Compound  Space group  System  Functional  Result  experiment
Th3N4  R-3m  -  DFT-PBE  length of lattice vector a 3.881 angstrom; unit-cell edge length c 27.496 angstrom  a = 3.87, c = 27.39 Å (hexagonal)
theta-CuAl2  I4/mcm  -  DFT-r2SCAN  isotropic shear modulus 43.7 GPa; isotropic Young's modulus 116 GPa; polycrystalline Poisson's ratio ν 0.331; stiffness matrix element C11 196 GPa; stiffness matrix element C12 81.1 GPa; stiffness matrix element C13 67.5 GPa  shear modulus = 41.4 GPa (4.2 K, ultrasonic pulse-echo), Young's modulus = 103 GPa, Poisson's ratio = 0.34
rock-salt PbTe  -  structure from r2SCAN with the rVV10 vdW correction  G₀W₀@PBE  computed band gap E_g 1.1 eV  band gap = 0.31 eV (rock salt, 300 K)
B1 KCl  -  -  revPBE+D3  TO phonon wavenumber at the Brillouin zone centre 139 cm⁻¹  zone-centre TO phonon = 142 cm⁻¹ (infrared reflectivity oscillator fit)